crystal, symmetry, system, experiment, method, remark, result
Be4HgSe5, Pna2_1, -, -, r²SCAN, -, formation energy -0.8 eV per atom
MoW2N5, P31m, -, -, r²SCAN, -, formation energy -0.5 eV per atom
CuBa2BO5, P2/m, -, -, "the learned potential PET-MAD, at its own relaxed structure and not DFT's", -, "volume in a learned potential, at its own relaxed structure 16.08 Å³ per atom; formation energy in a learned potential, at its own relaxed structures -2.398 eV per atom; energy above rivals in a learned potential, at its own relaxed structures 37 meV per atom"
PdFe2S4, C2/c, -, -, r²SCAN+rVV10, -, density 4.13 g/cm³; energy above competing phases 106 meV/atom; cohesive energy 4.23 eV/atom
Sn2In2O5, C2/m, -, -, r²SCAN+rVV10, -, formation energy -1.4 eV per atom
Mg4SrO5, P2_1/m, -, -, r²SCAN, -, calculated least direct gap 3.09 eV
AlIn3Fe2CoO10, R3m, -, -, r²SCAN+U, the magnetic order is undecided, net magnetic moment 0.0 μB per atom
ZnMn5N2(100) surface, Cmmm, -, -, r²SCAN, -, work function 3.8 eV
P3N5, Pna21, -, P3N5 (Imm2): volume 9.25 Å³/atom (diffraction), r²SCAN, -, volume 12 Å³ per atom
GaYO2, P2_1/m, -, -, r²SCAN, -, formation energy -2.7 eV per atom
Mn2GeSi, P21, "double counting: fixed, bands: pbesol, kelvin: 600", -, "PBEsol+DMFT at 600 K with a fixed double counting, paramagnetic", -, "paramagnet's gap by DMFT 0.0 eV; mass enhancement by DMFT 2.52; electronic heat capacity coefficient γ by DMFT, per formula unit 37.3 mJ/(mol K²); paramagnet's largest lasting local moment along one axis by DMFT 1.19 μB; largest instantaneous local moment along one axis by DMFT 2.24 μB"
Rh2Si3Bi, P21/m, -, -, r²SCAN, -, volume 18 Å³ per atom
AuPd2Ni2, P-3, -, -, PBEsol+DMFT at 600 K with a fixed double counting, -, "magnetic ions' share of the states at the poorer edge of the gap by DMFT, taken as 0 if there is no gap or a wide band sets it 0.00 %"
Mg19SbC2ON7S2(10-12) surface, P6_3/mmc, -, -, r²SCAN, -, surface energy 1.2 J/m²
In2RuCo3Ti2, Pn-3m, -, -, r²SCAN, -, net magnetic moment 0.0 μB per atom
Y5Sb3O14, P2_1/m, no spin, -, r²SCAN, -, volume 14 Å³ per atom
MoWO6, Fm-3m, -, -, PBEsol, -, calculated least direct gap 0.20 eV
Mn4Si3, P-31m, -, -, r²SCAN, -, net magnetic moment 1.5 μB per atom
VPbCsSe4, P2_12_12_1, -, -, r²SCAN+rVV10, -, volume 31 Å³ per atom
MoMnO6, Pc, -, -, r²SCAN, -, formation energy -1.5 eV per atom
IrPtSnSiSb, P-3m1, no spin, -, r²SCAN+rVV10, -, formation energy -0.4 eV per atom
Bi2Ag2CaSr, P2_1/m, -, -, r²SCAN+rVV10, -, volume 28 Å³ per atom
Si3S4, P6_222, -, -, r²SCAN+rVV10, -, calculated least direct gap 2.65 eV
Mo19O49, P1, -, -, r²SCAN+U, the magnetic order is undecided, lead of parallel spins over the best other order -15 meV per magnetic atom